Computed values

In experiments on bulk SnZnO3 (R-3), the band gap is 3.7 eV (powder, optical absorption). We ran HISS on the (010) facet of orthorhombic SnZnO₃ [Pnc2, no. 30] (7.8 Å thick film) and found that its computed lowest direct bandgap is 3.437 eV.
We ran HISS on a (010) film of InTl₄I₅ (approx. thickness 10 Å, Ag instead of the outermost In) and found that its computed lowest direct bandgap is 2.709 eV.